First-principles data

We ran r²SCAN on CaZn2WO6 in R3 and found that its volume is 11.9 Å³ per atom.
We ran r2SCAN+rVV10 on orthorhombic MgFe2O3 in Immm, orthorhombic (remark: doubtful: the run may have ended in a false, metastable or unconverged electronic or spin state) and found that its density of states within about 0.4 eV of the Fermi level is 0.378 states/eV per atom and its spin polarisation near the Fermi level is -99.99 %.
When orthorhombic ZrMnFeP2 in F222, orthorhombic is calculated with TM, the density of states within about 0.4 eV of the Fermi level is 0.639 states/eV per atom.
We ran GGA-PBEsol on orthorhombic BaSr5Si2O10 in Fmm2, orthorhombic and found that its static dielectric constant is 32.3.
When LaLi5F8 in I-4m2 is calculated with rMS-RPBEl, the volume is 11.6 Å³ per atom.
When IrPt2 in P-3m1 is calculated with r2SCAN-L, the density of states within about 0.2 eV of the Fermi level is 1.587 states/eV per atom and the mean Fermi velocity is 3.744 10⁵ m/s.
When In3BP3As in Amm2 is calculated with r2SCANh, the calculated band gap is 0.82 eV.
When Ti2TaAl5 in Pmmm is calculated with MS-B86bl, the density of states within about 0.2 eV of the Fermi level is 0.401 states/eV per atom.
When Cr2RhAu5 in I4/mmm is calculated with PET-OMat-S (machine-learned potential) (remark: without LO-TO splitting), the highest zone-center phonon frequency is 195 cm⁻¹.
When trigonal NbWTiC3 in P3m1, trigonal (in the NbWSiC3 lattice) is calculated with HSE, the density of states within about 0.2 eV of the Fermi level is 0.277 states/eV per atom.
When rhombohedral Mg3ZnSi2O8 in R-3m, rhombohedral is calculated with r²SCAN, the lowest optical phonon at the zone centre (negative if imaginary) is 143.8 cm⁻¹, the mean electronic relative permittivity is 3.094, the long-wavelength refractive index (mean over directions) is 1.759 and the birefringence (extraordinary less ordinary index) is -0.027.
When rhombohedral SrMgCuZn in R3m, rhombohedral is calculated with r²SCAN, the volume is 24.2 Å³ per atom.
When rhombohedral In5As2P3 in R3m, rhombohedral is calculated with SCAN+rVV10, the formation energy is -0.30 eV per atom.
We ran mBEEF on ScGe2 in Cmcm (+2% biaxial strain in the (001) plane) and found that its volume is 18.8 Å³ per atom.
We ran BEEF-vdW on monoclinic ZrZnGa in C2/m, monoclinic (in the ZrAuGa lattice) and found that its density of states within about 0.2 eV of the Fermi level is 0.402 states/eV per atom.
When tetragonal Sr2Ag in I4/mmm, tetragonal (in the Ba2Ag lattice) is calculated with HSE (remark: doubtful), the density of states within about 0.2 eV of the Fermi level is 0.847 states/eV per atom.
We ran SevenNet-l3i5 (machine-learned potential) on tetragonal Fe2RuAl3 in P4/mmm, tetragonal and found that its highest zone-centre vibration of the computed cell is 400.8 cm⁻¹.
When tetragonal CaMn2Sn2 in I4/mmm, tetragonal is calculated with HSE, the density of states within about 0.2 eV of the Fermi level is 0.214 states/eV per atom, the shear modulus (Hill average) is 24.28 GPa, the Young's modulus (Hill average) is 62.54 GPa, the largest spin moment on one atom is 4.452 μB, the Poisson's ratio (Hill average) is 0.288 and the longitudinal speed of sound in a polycrystal is 3.966 km/s.
We ran PET-OMat-S+D3(BJ) (machine-learned potential) on B2BrI5 in Pm and found that its shear modulus (Hill average) is 4.37 GPa, its Young's modulus (Hill average) is 10.59 GPa and its Poisson's ratio (Hill average) is 0.211.
In experiments on NaInS2 (rhombohedral layered, R-3m), the highest zone-centre phonon is 293 cm⁻¹ (film, 300 K, Raman). We ran GGA-PBEsol on monoclinic NaInS2 in C2, monoclinic (remark: without LO-TO splitting) and found that its highest zone-center phonon frequency is 300 cm⁻¹.
When Ni2Ag3 in R-3m is calculated with r²SCAN, the volume is 14.7 Å³ per atom.
When MnPd5 in P-62m is calculated with HSE (remark: not the ground state), the net magnetic moment is 0.99 μB per atom.
When rhombohedral Zn3Al2S5Se in R3, rhombohedral (under biaxial strain of -1.5% in the (0001) plane, other dimensions fixed) is calculated with HSE, the calculated smallest direct gap is 3.626 eV.
When AlB2-type YB2 is calculated with LAK, the density of states within about 0.4 eV of the Fermi level is 0.273 states/eV per atom.